MgZnSiO4 (Imma, no. 74) / DFT (PBE) / theoretical band gap: 3.23 eV
Zn2As2O7 (C2/m, no. 12), (010) in-plane biaxial strain of +2.4% / DFT (PBE) / volume: 12.8 Å³ per atom [experiment: unstrained Zn2As2O7 (C2/c): volume 12.13 Å³/atom (240 K, diffraction)]
IrCoNiAl3 (P3m1) / MACE-MPA-0 (machine-learned potential) / elastic constant C44: 65.01 GPa / Poisson's ratio (Hill average): 0.324 / longitudinal speed of sound in a polycrystal: 5.885 km/s / transverse speed of sound in a polycrystal: 3.004 km/s / elastic Debye temperature: 430.4 K
KLaO2 (R-3m, no. 166), ε_biax = +3.6% in the (10-10) plane, all other strains zero / DFT (LDA) / lowest optical phonon at the zone centre (negative if imaginary): 70.11 cm⁻¹
Pb2HfTiO6 (Fm-3m, no. 225) / DFT (r2SCAN) (remark: doubtful) / mean electron effective mass: 0.85 electron masses
willemite-II Si3N4, (001) in-plane biaxial strain of +3% / DFT (PBEsol) / volume: 9.9 Å³ per atom [experiment: unstrained Si3N4 (P63/m): volume 10.40 Å³/atom (295 K, diffraction)]
Ta2NbWO8 (Imm2, no. 44), (001) in-plane biaxial strain of +0.8% / PET-MAD-S 1.6 (machine-learned potential) / energy relative to the unstrained cell: 1.869 meV/atom / mean in-plane stress, positive in tension: 3.259 GPa
LiAgCl2 (R-3m, no. 166) / PBE+D3(BJ) / lowest optical phonon at the zone centre (negative if imaginary): 88.31 cm⁻¹
SrAl2ZrO6 (Imm2, no. 44) / RPBE / mean electron effective mass: 1.25 electron masses
SnGe7 (P-43m) / GFN1-xTB (tight binding) / Poisson's ratio (Hill average): 0.309 / Vickers hardness (empirical estimate): 4.596 GPa / longitudinal speed of sound in a polycrystal: 4.615 km/s / transverse speed of sound in a polycrystal: 2.426 km/s / elastic Debye temperature: 275.6 K
InS, free-standing 2D crystal / DFT (PBEsol) / mean distance to the nearest neighbour: 2.514 Å / height between the outermost atoms: 5.156 Å / lattice constant a: 3.832 Å / mean distance from the S site to its 3 nearest neighbours: 2.514 Å
Sn3GeO8 (Cmmm), -2% uniaxial strain along [001] / PET-MAD-S 1.6 (machine-learned potential) / volume: 11.3 Å³ per atom
Al2O3 (R3m, no. 160), (0001) in-plane biaxial strain of -3% / DFT (r2SCAN) / theoretical band gap: 5.71 eV [experiment: unstrained Al2O3 (phase not stated): band gap 8.7 eV (approximate value)]
Hg2ZnTe3 (C2) / SevenNet-0+D3(BJ) (machine-learned potential) (remark: doubtful: it relaxed to a cell whose proportions differ from the given one's by over 8%) / lowest optical phonon at the zone centre (negative if imaginary): 12.79 cm⁻¹
RbI3 (I4/mmm) / DFT (r2SCAN) (remark: doubtful) / density of states within about 0.2 eV of the Fermi level: 0.724 states/eV per atom
beta-Mg3As2 (P-3m1, no. 164), (10-10) in-plane biaxial strain of -1% / DFT (PBE) (remark: doubtful: the k-points may have missed a band edge, or a crossing of bands) / mean electron effective mass: 0.32 electron masses
Ba2SbTaO6 (P4/mmm) / DFT (PBE) / density of states within about 0.2 eV of the Fermi level: 0.097 states/eV per atom
MgZnSSe (P3m1) / PET-MAD-S 1.6+D3(BJ) (machine-learned potential) / formation energy: -1.25 eV per atom
ordered In0.5Al0.5N (Cm, no. 8) / PET-OMAD-S (machine-learned potential) / formation energy: -0.69 eV per atom
InGaO3 (R3c, no. 161) / MACE-MPA-0+D3(BJ) (machine-learned potential) / lowest optical phonon at the zone centre (negative if imaginary): 130.4 cm⁻¹
zincblende SiC / HSE06@PBE / theoretical smallest direct gap: 5.755 eV [experiment: smallest direct gap 6.0 eV (cubic, 300 K)]
CsCl-type RhAl / DFT (PBEsol) / density of states within about 0.2 eV of the Fermi level: 0.250 states/eV per atom / mean Fermi velocity: 5.612 10⁵ m/s / shear modulus (Hill average): 97.64 GPa / Young's modulus (Hill average): 253.5 GPa / elastic constant C11: 304.7 GPa / elastic constant C12: 161.6 GPa
CrO2 (P42nm, no. 102) / LAK (remark: not the ground state) / net magnetic moment: 0.00 μB per atom [experiment: CrO2 (tetragonal, P42/mnm): saturation moment per atom 0.667 μB (low temperature)]
NaInS2 (R-3m, no. 166), (0001) in-plane biaxial strain of +3% / mBJ / theoretical smallest direct gap: 3.314 eV